Computed values

As measured, SnTe (Fm-3m) has a formation enthalpy of -59.4 kJ/mol, or -0.308 eV/atom. With r2SCAN, we obtain for SnTe (space group P63/mmc) (remark: doubtful: it includes the strain energy of another functional's geometry) a formation energy of -0.1 eV atom⁻¹.
Calculations on La3Al (space group Pm-3m) with r²SCAN+D3(BJ) yield a formation energy of -0.2 eV atom⁻¹.
Calculations on La2CoVS6 (space group P4/mmm) with MACE-MPA-0 (machine-learned potential) yield a formation energy of -1.1 eV atom⁻¹.
With rVV10, we obtain for HfWV2O8 (space group P2) (remark: doubtful: it includes the strain energy of another functional's geometry) a formation energy of -2.7 eV atom⁻¹.
Calculations on HfZrWC (space group P-6m2) with LAK (remark: doubtful: it includes the strain energy of another functional's geometry) yield a formation energy of -0.2 eV atom⁻¹.
Calculations on PbCuTe2 (space group P4/mmm) with PBEsol yield a formation energy of 0.1 eV atom⁻¹.
With PET-MAD-S 1.6 (machine-learned potential), we obtain for InGaAlP3 (space group P3m1) a formation energy of -0.5 eV atom⁻¹.
Calculations on ordered In0.25Ga0.5Al0.25Sb (space group P1) (P1 chemical order, 67% hetero-pairs) with MACE-MPA-0 (machine-learned potential) yield a formation energy of -0.1 eV atom⁻¹.
With LDA, we obtain for Cd2ZnSSe2 (space group Cm) a formation energy of -0.6 eV atom⁻¹.
Calculations on Ti3AlC2 MAX phase with PET-OMAD-S (machine-learned potential) yield a formation energy of -0.8 eV atom⁻¹.
Experimentally, CoFe2O4 (Fd-3m) has a formation enthalpy of -1089 kJ/mol (298 K, Kubaschewski's thermochemical tables). Calculations on CoFe2O4 (space group F-43m) with PBE yield a formation energy of -1.1 eV atom⁻¹.
With PBE+U, we obtain for Gd2Mn3Sb4S12 (space group Cm) a formation energy of -1.0 eV atom⁻¹.